First-principles data

Formula & Space group & Case & Theory & Remark & Result & experiment \\
\hline
Ga$_2$STe$_2$ & - & nanosheet & HSEsol & doubtful: this k-mesh is coarse for a metal & work function 5.19 eV & - \\
Si$_5$VW$_3$ & Imm2 & - & PBE & - & density 9.834 g/cm³; mean distance to the nearest neighbour 2.626 Å; lattice constant a 3.228 Å; lattice constant b 9.661 Å; lattice constant c 8.045 Å; mean distance from the V site to its 10 nearest neighbours 2.660 Å & - \\
Co$_3$Fe$_4$Ni & I4/mmm & (100) plane strained biaxially by -2.4% & PBE & - & lattice constant c 11.06 Å; density 8.515 g/cm³; mean distance to the nearest neighbour 2.403 Å; shortest distance from Co to its first shell of neighbours 2.396 Å; longest distance from Co to its first shell of neighbours 2.480 Å; strain normal to the (100) plane 1.787 % & - \\
CMoSTi & P$\bar{6}$m2 & - & PBE & - & calculated band gap 0.00 eV & - \\
KScCd2F8 & Cm & +1.5% uniaxial strain along [010], other dimensions held & PBE & - & calculated smallest direct gap 3.635 eV & - \\
ordered Cd$_{0.5}$Hg$_{0.5}$Se & P$\bar{4}$m2 & - & PET-OMAD-S (machine-learned potential) & - & volume 28.5 Å³/atom & - \\
BMgNaO$_3$ & C2/c & uniaxial [100] strain of +0.5% & HSE06@PBE & - & calculated smallest direct gap 5.337 eV & - \\
AsBiInSb & R3m & - & r²SCAN+SOC & doubtful & mean Fermi velocity 9.253 10⁵ m/s & - \\
InAlN2 & P3m1 & - & PET-OMat-S (machine-learned potential) & - & volume 13.3 Å³/atom & - \\
Pd$_2$Pt & I4/mmm & uniaxial [100] strain of +2% & LAK & - & density of states within about 0.2 eV of the Fermi level 1.875 states/eV per atom & - \\
rutile-type ZrO2 & P42/mnm & - & TPSS & - & calculated smallest direct gap 3.760 eV & ZrO2 (monoclinic, P21/c): smallest direct gap = 5.3 eV (electron energy loss spectroscopy) \\
AlCoMnTa & F$\bar{4}$3m & - & PBE & - & formation energy -0.40 eV/atom & - \\
dinickel phosphide & P$\bar{6}$2m & uniaxial [0001] strain of -2.4% & r²SCAN & doubtful & energy relative to the unstrained cell 2.483 meV/atom & - \\
Ga3AlAs4 & Pmm2 & +2% uniaxial strain along [100] & PET-OMAD-S (machine-learned potential) & - & energy relative to the unstrained cell 2.544 meV/atom; uniaxial stress, positive in tension 1.807 GPa & - \\
BiO$_2$TeY & I4mm & - & AM05 & - & mean electron effective mass 0.19 m_e & - \\
lead metaantimonate & R3 & - & PBEsol & - & hole mass (harmonic mean over directions) 3.271 m_e; shear modulus (Hill average) 26.69 GPa; Young's modulus (Hill average) 69.05 GPa; elastic constant C11 86.34 GPa; elastic constant C12 48.65 GPa & - \\
Ge3SiO8 & C2/m & - & PBEsol & - & volume 9.0 Å³/atom & - \\
Al$_2$As$_2$GaSb & I$\bar{4}$m2 & external pressure of 4 GPa & PBE & without LO-TO splitting & highest zone-center phonon frequency 378 cm-1 & - \\
NiW & P4/mmm & with the lattice vectors of NiFe & PET-OMat-S (machine-learned potential) & - & shear modulus (Hill average) 161.6 GPa; Young's modulus (Hill average) 442.1 GPa; elastic constant C11 910.8 GPa; elastic constant C12 299.8 GPa; elastic constant C13 478.4 GPa; elastic constant C33 672.0 GPa & - \\
α-Bi$_2$O$_5$Se & - & (100) plane strained biaxially by -3% & rev-vdW-DF2 & - & volume 15.5 Å³/atom & unstrained Bi2O5Se (Aem2): volume = 15.91 Å³/atom (293 K, diffraction) \\
Hf3ZrO8 & P-42m & - & B3LYP & - & calculated band gap 6.40 eV & - \\
ordered GeZr$_{0.5}$Ti$_{0.5}$O$_3$ & Pmm2 & - & PBEsol & doubtful & hole mass (harmonic mean over directions) 0.633 m_e & - \\
AlN$_7$Sc$_4$Y$_2$ & Imm2 & uniaxial [100] strain of +2% & PET-OMAD-S (machine-learned potential) & - & energy relative to the unstrained cell 5.004 meV/atom; uniaxial stress, positive in tension 6.733 GPa & - \\
CrF$_6$K$_2$Tl & Fm$\bar{3}$m & - & PBE+U & - & calculated gap between filled and empty bands at the mesh's k-points, which can be wider than the band gap (0 if under 0.1 eV) 3.80 eV & - \\
zinc-blende cadmium(II) telluride & - & (001) plane strained biaxially by +1.5% & PBEsol+D3 & - & volume 33.1 Å³/atom & unstrained CdTe (F-43m): volume = 34.01 Å³/atom (diffraction) \\
ordered HfS$_{0.5}$Se$_{1.5}$ & P3m1 & +2% biaxial strain in (0001), no Poisson relaxation & MACE-MPA-0+D3(BJ) (machine-learned potential) & - & energy relative to the unstrained cell 7.853 meV/atom; mean in-plane stress, positive in tension 2.575 GPa & - \\
ordered Ga$_{0.75}$Al$_{0.25}$P$_{0.5}$As$_{0.5}$ & Amm2 & - & GW (G0W0@PBE) & - & calculated smallest direct gap 1.816 eV & - \\
CoAg2Cu & Pmm2 & at 12 GPa & LDA & - & volume 12.8 Å³/atom & - \\
ordered Ga$_{0.5}$Al$_{0.5}$BN$_2$ & Pm & - & PBE & without LO-TO splitting & highest zone-center phonon frequency 1023 cm-1 & - \\
HfO$_6$SnSr$_2$ & I4/m & (001) plane strained biaxially by -1.5% & r²SCAN & - & calculated band gap 5.22 eV & - \\
BiSb3Te6 & R3m & +1.5% biaxial strain in the (0001) plane & PBE+D3(BJ) & - & lattice constant c 58.94 Å; density 6.863 g/cm³; mean distance to the nearest neighbour 3.063 Å; shortest distance from Bi to its first shell of neighbours 3.073 Å; longest distance from Bi to its first shell of neighbours 3.240 Å; strain normal to the (0001) plane -1.655 % & - \\
CoRu$_2$ & Fm$\bar{3}$m & with the lattice vectors of CoCu$_2$ & optB86b-vdW & - & net magnetic moment 0.44 μB/atom & - \\